First-principles data

tungsten diselenide (WSe$_{2}$) (space group Pnma) | DFT (LDA) | calculated E$_{g}$: 0.00 eV; vs experiment: WSe2 (P63/mmc): band gap 1.2 eV (n-type)
KNaMn$_{2}$F$_{7}$ (space group Imma) | PBE+U | cell parameter a: 7.544 angstrom | b: 10.67 angstrom | unit cell dimension c: 8.215 angstrom
clinopyroxene magnesium metagermanate (space group C2/c), uniaxial [001] strain of +1.5% | DFT-PBE | calculated E$_{g}$: 2.45 eV; vs experiment: unstrained MgGeO3 (Pbca): optical gap 5.68 eV (polycrystal, 295 K, diffuse reflectance)
ordered MoS$_{1.5}$Te$_{0.5}$ (space group P3m1), -1.5% equibiaxial strain in (0001) | GLLB-SC | calculated smallest direct gap: 1.226 eV
beta-silicon nitride, uniaxial [11$\bar{2}$0] strain of +3.6% | GFN1-xTB (tight binding) | mean atomic volume: 11.5 A^3/atom; vs experiment: unstrained Si3N4 (P63/m): volume 10.39 Å³/atom (200 K, diffraction)
Na$_{2}$Cl$_{3}$ (space group R$\bar{3}$c) | PBE+D3(BJ) (remark: doubtful: it includes the strain energy of another functional's geometry) | enthalpy of formation: -1.37 eV per atom
ZnSc2O4 (space group Fd-3m) | DFT (LDA) | lowest ω$_{opt}$(Γ) (< 0 if imaginary): 109.8 cm-1 | average electronic part of the relative permittivity: 4.566 | direction-averaged n(0): 2.137 | birefringence (n$_{e}$ − n$_{o}$): 0.000
Zn$_{2}$Sc$_{2}$O$_{5}$ (space group P6$_{3}$/mmc), -1.5% equibiaxial strain in (11$\bar{2}$0) | DFT-PBE | lattice strain perpendicular to the (11$\bar{2}$0) planes: 1.502 %